Simulation summary

Compound  Space group  System  Theory  Remark  Result  measured
Ge2Bi2Se5  -  sheet  r2SCAN meta-GGA  -  ionization potential 5.6 eV  -
Zr2Co2Sn  P4/mbm  +1.5% uniaxial strain along [001]  r2SCAN meta-GGA  -  volume 17 Å³ per atom  -
YLa7O12  Pm, monoclinic  under biaxial strain of -1.6% in the (001) plane  DFT (PBEsol)  -  energy relative to the unstrained cell 5.635 meV/atom; mean in-plane stress, positive in tension -3.681 GPa  -
CH6F6N3As  R-3m, rhombohedral  -  r2SCAN+D3(BJ)  doubtful: two programs disagree under rVV10  mean distance to the nearest neighbour 1.327 Å; shortest distance from F to its first shell of neighbours 1.740 Å; longest distance from F to its first shell of neighbours 1.741 Å  -
Pd7W  I4/mmm, tetragonal  under 4.5 GPa pressure  TM  -  calculated band gap 0.0 eV  -
Cu2Ir7Sr3  R-3m, rhombohedral  under 2.5 GPa pressure  HSE12s  -  calculated band gap 0.0 eV  -
NaAc2FeSe6  Fm-3m  -  MS1  -  density of states within about 0.2 eV of the Fermi level 0.472 states/eV per atom; spin polarisation near the Fermi level -64.71 %; largest spin moment on one atom 2.408 μB  -
BaAl4O7  C2/c  +1.2% uniaxial strain along [001]  rigid-ion Morse (force field)  -  energy relative to the unstrained cell 0.669 meV/atom; uniaxial stress, positive in tension 1.374 GPa  -
Ge2Sb2Se5  P-3m1  +0.5% uniaxial strain along [1-100]  rev-vdW-DF2  -  volume 25 Å³ per atom  -
NbTi2S3Te3  P3m1, trigonal  fixed Hf2NbS3Te3 cell  optB88-vdW  -  calculated band gap 0.0 eV  -
lanthanum polonide (LaPo)  Fm-3m, cubic  -  r2SCAN meta-GGA  -  density 7.867 g/cm³  -
ZnRh3  Imm2, orthorhombic  -  DFT (PBEsol)  -  lattice constant a 2.700 Å; lattice constant b 8.581 Å; lattice constant c 4.637 Å; density 11.57 g/cm³; mean distance to the nearest neighbour 2.614 Å  -
CdZn2Mg2Se4Te  Cm, monoclinic  ordered Cm structure with 50% unlike-atom pairs  r2SCAN meta-GGA  -  volume 27 Å³ per atom  -
chalcopyrite AgGaS2  I-42d  -  HSE06 hybrid DFT  -  volume 22 Å³ per atom  volume 21.15 Å³/atom (diffraction)
LuCu3P2  P-3m1  -  DFT (PBEsol)  -  elastic constant C33 168.7 GPa; elastic constant C44 37.65 GPa; Poisson's ratio (Hill average) 0.391; longitudinal speed of sound in a polycrystal 4.521 km/s; transverse speed of sound in a polycrystal 1.912 km/s; elastic Debye temperature 266.9 K  -
copper silicofluoride (CuSiF6)  R-3, rhombohedral  -  DFT (PBEsol)  -  net moment 0.1 μB per atom  -
HfBi2BaO6  R3, rhombohedral  -  WC  -  calculated band gap 2.9 eV  -
AuNiAg2  P4/mmm, tetragonal  under 3 GPa pressure  MVS  -  calculated band gap 0.0 eV  -
LiCd2GaS4  I-4  +3% biaxial strain in the (001) plane  HSEsol  -  calculated band gap 2.6 eV  -
BiAgSb2Te4  Fmmm, orthorhombic  -  r2SCAN+D3(BJ)  -  density of states within about 0.4 eV of the Fermi level 0.430 states/eV per atom  -
Ga3B5N5P3  P3m1, trigonal  -  rev-vdW-DF2  -  density of states within about 0.4 eV of the Fermi level 0.281 states/eV per atom  -
Cr9W4  R-3m, rhombohedral  -  HSE06 hybrid DFT  doubtful: the reference from which the result counts may be unsound  energy of formation 0.9 eV per atom  -
Cl  Cmce  at 3 GPa  GW (G0W0 from HSE06)  -  calculated band gap 6.0 eV  -
In2Ti5  C2/m, monoclinic  uniaxially strained by -3% along [001]  r2SCAN meta-GGA  -  density of states within about 0.2 eV of the Fermi level 0.921 states/eV per atom; energy relative to the unstrained cell 5.776 meV/atom; uniaxial stress, positive in tension -3.065 GPa  -
NiNbO3  R-3c  -  PET-OMat-S (machine-learned potential)  -  lowest optical phonon at the zone centre (negative if imaginary) -101.6 cm⁻¹  -
stannous selenide (SnSe)  Pm-3m, cubic  -  HSE12  doubtful  mean Fermi velocity 8.402 10⁵ m/s  -
Ni2Pd  P-3m1, trigonal  -  DFT (PBEsol)  without LO-TO splitting  top optical phonon 274 cm⁻¹  -
ordered Ga0.2Al0.8N  I4/m, tetragonal  uniaxially strained by -1.5% along [100]  mBJ  doubtful  hole mass (harmonic mean over directions) 0.677 m_e  -
In3Ag8  C2/m, monoclinic  +2.4% [100]/[010] shear strain  MACE-MPA-0 (machine-learned potential)  -  energy relative to the unstrained cell 1.019 meV/atom; shear stress 0.712 GPa  -
WMoNb2V4Te16  Amm2, orthorhombic  -  BEEF-vdW  -  net moment 0.2 μB per atom  -
scandium orthotantalate (ScTaO4)  P1, triclinic  -  MACE-MPA-0+D3(BJ) (machine-learned potential)  -  shear modulus (Hill average) 76.32 GPa; Young's modulus (Hill average) 198.9 GPa; highest zone-centre vibration of the computed cell 841.8 cm⁻¹; energy relative to the P2/c order 41.79 meV/atom; Poisson's ratio (Hill average) 0.303; longitudinal speed of sound in a polycrystal 6.302 km/s  -
SnHf3C2 MAX phase  -  -  PET-MAD-S 1.6 (machine-learned potential)  -  elastic constant C44 116.0 GPa; Poisson's ratio (Hill average) 0.197; longitudinal speed of sound in a polycrystal 4.910 km/s; transverse speed of sound in a polycrystal 3.016 km/s; elastic Debye temperature 395.9 K  -